With PBEsol, we obtain for orthorhombic NbO4W [Cmmm] (biaxial ε_∥ = +1.5%, (001) plane) a lowest ω_opt(Γ) (< 0 if imaginary) of 150.9 cm⁻¹. Calculations on trigonal C2NbSi [P3m1] (+2% biaxial strain parallel to (0001), zero out-of-plane strain) with PET-OMAD-S (machine-learned potential) yield a ΔE vs. the undeformed cell of 12.66 meV per atom and a mean biaxial stress (tension positive) of 8.018 GPa. Calculations on tetragonal Al2NiPt [P4/mmm] with PBE yield a mean density of states in a window of roughly ±0.2 eV centred on E_F of 0.383 states/eV per atom and a mean carrier speed at the Fermi energy of 7.563 10⁵ m/s. Calculations on rhombohedral BiO3Ru [R3c] with LAK (remark: doubtful: it includes the strain energy of another functional's geometry) yield an E_f of -1.17 eV/atom. Calculations on alpha-cadmium diphosphide with PET-OMat-S (machine-learned potential) (remark: without LO-TO splitting) yield a top zone-centre optical mode of 449 cm⁻¹. When CdP2 (P43212) is measured, the highest zone-centre phonon is 465.7 cm⁻¹ (single crystal, infrared reflectance). Calculations on rhombohedral C5VZr4 [R-3m] (biaxial ε_∥ = +0.75%, (0001) plane) with PBEsol yield a mean density of states in a window of roughly ±0.2 eV centred on E_F of 0.319 states/eV per atom, a ΔE vs. the undeformed cell of 2.076 meV per atom and a mean biaxial stress (tension positive) of 3.731 GPa. Calculations on orthorhombic Au3Cu3Sn2 [Amm2] (uniaxial [010] strain of -1.5%) with r²SCAN yield a lattice parameter along the a axis of 4.316 angstrom, a lattice constant b of 6.072 angstrom, a c of 10.38 angstrom, a density ρ of 12.45 g/cm³, an average distance from each atom to its closest neighbor of 2.658 angstrom and a shortest Sn–neighbor distance in the first coordination shell of 2.741 angstrom. Calculations on orthorhombic ordered TlCl0.5I0.5 [Amm2] with r²SCAN (remark: doubtful: it includes the strain energy of another functional's geometry) yield an E_f of -0.97 eV/atom. With PET-OMat-S (machine-learned potential), we obtain for ScGe2GaSe5 [P3m1] (remark: doubtful: it includes the strain energy of another functional's geometry) an E_f of -0.66 eV/atom. Calculations on rhombohedral CdSSeZn [R3m] with LDA (remark: doubtful: it includes the strain energy of another functional's geometry) yield an E_f of -0.63 eV/atom. With PBEsol, we obtain for hexagonal InO3Sc [P63/mmc] (P = 4.5 GPa) a lattice parameter along the a axis of 3.457 angstrom, a c of 12.06 angstrom, a density ρ of 5.529 g/cm³, an average distance from each atom to its closest neighbor of 2.085 angstrom, a shortest O–neighbor distance in the first coordination shell of 1.996 angstrom and a distance from oxygen to the furthest atom in its first coordination sphere of 2.186 angstrom. With PBE, we obtain for copper (Cu) (remark: doubtful) a bulk modulus K of 139 GPa. In the lab, it shows a bulk modulus of 137.1 GPa (300 K, ultrasonic pulse-echo).